DFT results

| formula | symmetry | theory | result | expt. |
|---|---|---|---|---|
| La3Ni2Ga2 | Pbcm | r2SCAN | calculated band gap Eg 0.0 eV | - |
| VRh3 | Pmmn | r2SCAN | R(450 nm) 72 %; R(550 nm) 72 %; R(633 nm) 71 %; R(650 nm) 70 % | - |
| KErO2 | R-3m | r2SCAN | valence-band separation Ev1 − Ev2 0.00 eV | - |
| PtIn2 | C2/m | r2SCAN | volume 21 Å3/atom | PtIn2 (Fm-3m): volume = 21.48 Å³/atom (diffraction) |
| RaBe2Si2O7 | Pmn21 | r2SCAN | mean net atomic charge of Ra from Bader analysis 1.71 e; mean net atomic charge of Be from Bader analysis 1.76 e; mean net atomic charge of Si from Bader analysis 3.32 e; mean net atomic charge of O from Bader analysis -1.70 e | - |
| Nb4Ir5Zn | P4/mmm | r2SCAN | zz component of the Zn electric-field-gradient tensor in its principal axis system -0.31 ×10²¹ V/m²; asymmetry parameter of the electric field gradient at Zn 0.00; unsigned quadrupole coupling constant (QCC) of Zn 0.912 MHz; Zn NQR frequency ν_NQR (highest line) 0.274 MHz | - |
| Ag2Mg(CO3)2 | C2/m | r²SCAN shifted to the HSE06 gap | n∞ 1.79; electronic part of the relative permittivity (εel) 3.21; 589 nm refractive index 1.82; Δn (long-wavelength limit) 0.188; Δn(589 nm) 0.202; νd 40 | - |
| Zr6O | P-31m | r2SCAN | bulk resistivity times mean free path along the axis where the product is largest 30.5 ×10⁻¹⁶ Ω m² | - |
| Ti2Ni2Pd2InAl | P-4m2 | r2SCAN | real part of the dielectric constant at a wavelength of 633 nm 6.7; absorptive part ε2 of the complex permittivity for 633 nm light 17 | - |
| Th2S3-type Ti2O3 | - | r²SCAN+U | bulk modulus 209 GPa | bulk modulus = 296 GPa (powder, synchrotron X-ray diffraction in a diamond anvil cell) |
| CuNiPdO4 | Imma | r²SCAN+U | ΔHf -0.8 eV atom⁻¹ | - |
| AgPdF6 | P-1 | r²SCAN shifted to the HSE06 gap | 589 nm refractive index along an indicatrix axis inclined at 22° to a 2.13; RI at 589 nm (vibration direction 22° from b) 2.43; index of refraction at 589 nm for light polarized 17° from the c-axis 2.47 | - |
| KPb2Br5 | I4/mcm | r²SCAN+rVV10 | electron effective mass m* 0.55 m₀ | - |
| Ca2Ga3Al4Ge | P-4m2 | r2SCAN | bulk resistivity times mean free path along the axis where the product is largest 81.4 ×10⁻¹⁶ Ω m² | - |
| Na3CdF6 | R-3 | r2SCAN | volume 15 Å3/atom | - |
| TiTa5W4 | P4/mmm | r2SCAN | avg. Bader vol. (Ti) 11.8 Å^3; avg. Bader vol. (Ta) 16.3 Å^3; avg. Bader vol. (W) 19.2 Å^3 | - |
| VAu2 | Immm | r2SCAN | interband ε2 at 0.5 eV 42; interband ε2 at 0.75 eV 25; interband ε2 at 1 eV 23; interband ε2 at 1.25 eV 22; interband ε2 at 1.5 eV 22; interband ε2 at 2 eV 20 | - |
| Sc3SbTe2 | Immm | r²SCAN+rVV10 | DOS at the Fermi level 0.62 per eV per atom | - |
| Ag2SbBS4 | Pmn21 | r2SCAN | electron effective mass m* 0.60 m₀ | - |
| CsAuSe3 | C2/c | r²SCAN+rVV10 shifted to the HSE06 gap | index of refraction at 589 nm for light polarized 25° from the c-axis 2.84; refractive index along the b axis at 589 nm 3.12; 589 nm refractive index along an indicatrix axis inclined at 47° to a 3.52 | - |
| Lu3Pd2Ga9 | Immm | r2SCAN | per-atom electron population of the occupied Lu(5d) states 2.2; centroid of the occupied Lu 5d PDOS (EF = 0) -3.35 eV; per-atom electron population of the occupied Lu(4f) states 14; centroid of the occupied Lu 4f PDOS (EF = 0) -5.69 eV; per-atom electron population of the occupied Pd(4d) states 9.2; centroid of the occupied Pd 4d PDOS (EF = 0) -4.14 eV | - |
| RbCuBr2F | P21/m | r²SCAN+U+rVV10 | zz component of the Rb electric-field-gradient tensor in its principal axis system 3.43 ×10²¹ V/m²; asymmetry parameter of the electric field gradient at Rb 0.08; unsigned quadrupole coupling constant (QCC) of Rb 11.1 MHz; Rb NQR frequency ν_NQR (highest line) 5.54 MHz; zz component of the Cu electric-field-gradient tensor in its principal axis system 12.7 ×10²¹ V/m²; asymmetry parameter of the electric field gradient at Cu 0.52 | - |
| Ni2RhPd | Pmmm | r2SCAN | interband ε2 at 3 eV 12; interband ε2 at 5 eV 4.6 | - |
| Na4PtIn3O8 | C2/m | r2SCAN | electron m* at 8° relative to the a axis 0.87 m₀; effective mass of electrons along the crystallographic b axis 1.4 m₀; electron effective mass at 8° from the normal to the ab plane 1.8 m₀ | - |
| CsPbVS4 | P21/m | r²SCAN+rVV10 shifted to the HSE06 gap | refractive index at 589 nm nearly normal to the ab plane 2.57; refractive index along the b axis at 589 nm 2.74; 589 nm refractive index along an indicatrix axis inclined at 5° to a 2.94 | - |
| RhPd4Pt5 | P4/mmm | r2SCAN | bulk modulus 226 GPa | - |
| Cd5GeCl12 | C2/m | r²SCAN+rVV10 | energy above the hull (EAH) 18 meV/atom; atomisation energy per atom 2.80 eV atom⁻¹; density 3.94 g/cm^3 | - |
| NaMgH3 | Pnma | r2SCAN | modulus of rigidity 30.9 GPa; modulus of elasticity in tension 74.0 GPa; lateral contraction ratio ν 0.20; density 1.52 g/cm^3; bulk modulus 40.6 GPa; universal anisotropic index 0.14 | - |
| YMgAl4 | Immm | r2SCAN | width of the hyperbolic frequency range 0.00 eV; mean interband ε″ (800–2500 nm) 39 | - |
| ErMo(CN)8·4H2O | P4/nmm | r²SCAN+rVV10 | mean net atomic charge of Er from Bader analysis 2.34 e; mean net atomic charge of Mo from Bader analysis 2.06 e; mean net atomic charge of C from Bader analysis 0.84 e; mean net atomic charge of O from Bader analysis -1.26 e; mean net atomic charge of N from Bader analysis -1.39 e; mean net atomic charge of H from Bader analysis 0.64 e | - |
| SbBrF8 | Pcca | r²SCAN+rVV10 | per-atom electron population of the occupied Sb(5s) states 0.6; barycentre of the filled part of the Sb 5s band referenced to the valence band edge Ev -8.04 eV; per-atom electron population of the occupied Sb(5p) states 0.8; barycentre of the filled part of the Sb 5p band referenced to the valence band edge Ev -4.68 eV; per-atom electron population of the occupied Br(4p) states 3.2; barycentre of the filled part of the Br 4p band referenced to the valence band edge Ev -3.79 eV | - |
| CaCo3Ga2 | P6/mmm | r2SCAN | real part of the dielectric constant at a wavelength of 633 nm -3.6; absorptive part ε2 of the complex permittivity for 633 nm light 18 | - |